Computed values

Calculations on Cl6 Li2 Zr1 (R3̄, no. 148) with rVV10 yield a c13 of 7.44 GPa, a c33 of 28.31 GPa, a c44 of 6.01 GPa and a νH of 0.271. Calculations on Ag2 Au1 In1 (P4/mmm, no. 123) with DFT-PBEsol yield a c13 of 95.77 GPa, a c33 of 135.0 GPa, a c44 of 34.02 GPa and a νH of 0.399. Calculations on Li2MgGeTe4 (I-4) with DFT-r2SCAN yield a c13 of 23.51 GPa, a c33 of 35.99 GPa, a c44 of 16.32 GPa, a νH of 0.319, a polycrystalline longitudinal sound velocity of 3.175 km s⁻¹ and an isotropic aggregate VS of 1.638 km s⁻¹. With AM05, we obtain for PdIn2 (P4/mmm) a c13 of 74.27 GPa, a c33 of 156.6 GPa, a c44 of 16.02 GPa, a νH of 0.370, a polycrystalline longitudinal sound velocity of 3.492 km s⁻¹ and an isotropic aggregate VS of 1.587 km s⁻¹. With rVV10, we obtain for Hf1 S2 Te2 V1 (P6̄m2, no. 187) a c13 of 15.98 GPa, a c33 of 40.07 GPa, a c44 of 6.63 GPa, a largest atomic spin magnetic moment of 0.986 μ_B and a νH of 0.313. Calculations on AuNiTe2 (R-3m) with DFT-PBEsol yield a c13 of 94.35 GPa, a c33 of 122.4 GPa, a c44 of 25.59 GPa, an unscreened plasma energy averaged over polarisation directions of 6.848 eV, an in-plane Drude plasma frequency of 7.172 eV and a c-axis Drude plasma frequency of 6.150 eV. Calculations on Au2 In1 Pd1 (P4/mmm, no. 123) with DFT-r2SCAN yield a c13 of 133.8 GPa, a c33 of 168.5 GPa, a c44 of 37.77 GPa, a νH of 0.411, a polycrystalline longitudinal sound velocity of 3.509 km s⁻¹ and an isotropic aggregate VS of 1.363 km s⁻¹. With DFT-PBEsol, we obtain for Ge1 Ni2 Y1 (R3̄m, no. 166) a c13 of 69.87 GPa, a c33 of 130.4 GPa, a c44 of 27.23 GPa, an unscreened plasma energy averaged over polarisation directions of 5.640 eV, an in-plane Drude plasma frequency of 6.168 eV and a c-axis Drude plasma frequency of 4.398 eV. Calculations on Sc2HfZn (P4/mmm) with DFT-HSE06 yield a c13 of 61.28 GPa, a c33 of 115.0 GPa, a c44 of 83.00 GPa, a νH of 0.220, a polycrystalline longitudinal sound velocity of 4.840 km s⁻¹ and an isotropic aggregate VS of 2.900 km s⁻¹. With HSE12s, we obtain for In3 Ti1 (I4/mmm, no. 139) a c13 of 45.12 GPa, a c33 of 142.1 GPa, a c44 of 41.68 GPa, a νH of 0.274, a polycrystalline longitudinal sound velocity of 4.306 km s⁻¹ and an isotropic aggregate VS of 2.403 km s⁻¹. Calculations on CsRbLi2Se2 (P4mm) with DFT-HSE06 yield a c13 of 12.46 GPa, a c33 of 24.20 GPa, a c44 of 9.46 GPa, a νH of 0.241, a polycrystalline longitudinal sound velocity of 3.039 km s⁻¹ and an isotropic aggregate VS of 1.776 km s⁻¹. With DFT-r2SCAN, we obtain for trigonal BaSi₂ (P3̄m1, no. 164) a c13 of 28.66 GPa, a c33 of 85.08 GPa, a c44 of 51.06 GPa, a νH of 0.202, a polycrystalline longitudinal sound velocity of 5.118 km s⁻¹ and an isotropic aggregate VS of 3.128 km s⁻¹. When BaSi2 (Pnma) is measured, the longitudinal speed of sound is 4.1 km/s (measured sound velocity).